DFT results

Crystal; Space group; System; Functional; Calculated electronic band gap [eV]; observed
Sn7Si; P-43m; -; HSE03; 0.0; -
monoclinic HfSi3O8; P2/m; on the lattice of GeSi3O8; PBE0@PBE; 4.3; -
trigonal GeZnO2; P3m1; on the lattice of CdZnO2; DFT-HSE06; 1.5; -
tetragonal CsPbClI2; P4/mmm; -; DFT (LDA); 1.4; -
GeCN2O; P21; +2.25% shear strain between [100] and [010]; HSE06@PBE; 5.4; -
tetragonal RbCaInP2; P-4m2; -1.2% biaxial strain in the (001) plane; GW (G₀W₀@PBE); 1.7; -
GePbC2; R3m; -; rev-vdW-DF2; 0.0; -
rhombohedral LAO; R-3c; -; GW (G₀W₀@PBE); 5.8; band gap = 5.6 eV (single crystal, optical measurement)
Ru5NiGe3Si3; Imm2; -; WC; 0.0; -
tetragonal Ta2O5 (tantala); I4/mmm; at 6 GPa; HSE06@PBE; 3.6; Ta2O5 (Amm2) at ambient pressure: band gap = 4.0 eV (powder, diffuse reflectance)
Ge2SbInTe5; P3m1; -; DFT-HSE06; 0.4; -
orthorhombic AlB3N4; Pmm2; -; B3PW91; 4.4; -
LiNbO3; C2/m; -; HSE06@PBE; 5.5; LiNbO3 (R3c): optical gap = 3.79 eV
trigonal GeSi2C2Sn; P3m1; +1.6% uniaxial strain along [11-20]; DFT-PBEsol; 0.0; -
trigonal Ge2Al2Te5; P-3m1; +2.4% biaxial strain in the (0001) plane, other dimensions held; rev-vdW-DF2; 0.0; -
cubic Na2O (disodium oxide); Pn-3m; -; HSE06@PBE; 2.0; -
rhombohedral SrSnSe2Te; R3m; -; DFT (LDA); 0.0; -
monoclinic ordered Mg0.5Zn0.5Cl2; P2/m; on the lattice of MgCdCl4; GLLB-SC; 6.4; -
Ga3AlO6; R3; +2% biaxial strain in the (0001) plane; GW (G₀W₀@PBE); 4.4; Al0.5Ga1.5O3 (alloy, monoclinic beta, C2/m): band gap = 5.15 eV (film, XPS energy loss onset)
LiBH8O7; P-1; -; HSE06@PBE; 6.4; -
PbSe; P63/mmc; -; GW (G₀W₀@LDA); 1.4; PbSe (cubic, Fm-3m): band gap = 0.27 eV (300 K)
hexagonal molybdenum ditelluride; -; -; WC; 0.7; band gap = 0.88 eV (2H, 300 K, infrared measurement at ambient conditions)
trigonal InAl3B2N6; P3m1; -; GW (G₀W₀@PBE); 2.0; -
monoclinic Zn5Ge3O8; Cm; on the lattice of Sn5Ge3O8; vdW-DF-C09; 0.0; -